First-principles data

Mg3Hg2S4Se in R3m, #160 | DFT-HSE06 | computed minimum direct band gap: 1.510 eV
Zn2Cd5Se2Te5 in R3m, #160 | DFT-PBEsol | computed minimum direct band gap: 0.208 eV
beta-mercury(II) sulfide, ε_biax = +1.5% in the (001) plane | DFT-HSE06 | computed minimum direct band gap: 0.326 eV [lab value: HgS (F-43m): optical gap 0.54 eV (film, absorption edge from transmission and reflection)]
CaAl2As2 in R-3m, +3.6% shear strain between [1-100] and [11-20] | DFT-HSE06 | computed minimum direct band gap: 1.554 eV | elastic strain energy: 4.776 meV atom⁻¹ | shear stress σs: 1.829 GPa
silver bismuth diselenide in R3m, #160 | r²SCAN+D3(BJ) | computed minimum direct band gap: 1.609 eV
Ag2BaGeSe4 in I-42m, #121 | M06-SX | computed minimum direct band gap: 1.647 eV [lab value: Ag2BaGeSe4 (I222): band gap 1.57 eV (298 K, diffuse reflectance)]
CdMgSeTe in R3m, #160, ε_biax = -1% in the (10-10) plane | evGW0@PBEsol | computed minimum direct band gap: 1.938 eV
Al2Ga2Se3S in P3m1, #156, P = 4 GPa | HSE06@PBE | computed minimum direct band gap: 2.394 eV
Ca2SiO4 in I4/mmm, at 16 GPa | DFT-HSE06 | computed minimum direct band gap: 6.997 eV | Hill-averaged shear modulus GH: 134.2 GPa | Young's modulus (Voigt–Reuss–Hill average): 339.0 GPa | stiffness matrix element C11: 399.2 GPa | stiffness matrix element C12: 144.6 GPa | stiffness matrix element C13: 155.0 GPa [lab value: Ca2SiO4 (phase not stated) at ambient pressure: Young's modulus 140 GPa]
CoScNa2O4 in P2/m, #10 | DFT-HSE06 | computed minimum direct band gap: 3.759 eV
lanthanum(III) fluoride in Pmmn, #59 | PBE0-1/3 | computed minimum direct band gap: 11.44 eV [lab value: LaF3 (P-3c1): band gap 9.7 eV]
Pb6SSe3Te2 in P3m1, #156 | DFT-HSE06 | computed minimum direct band gap: 0.976 eV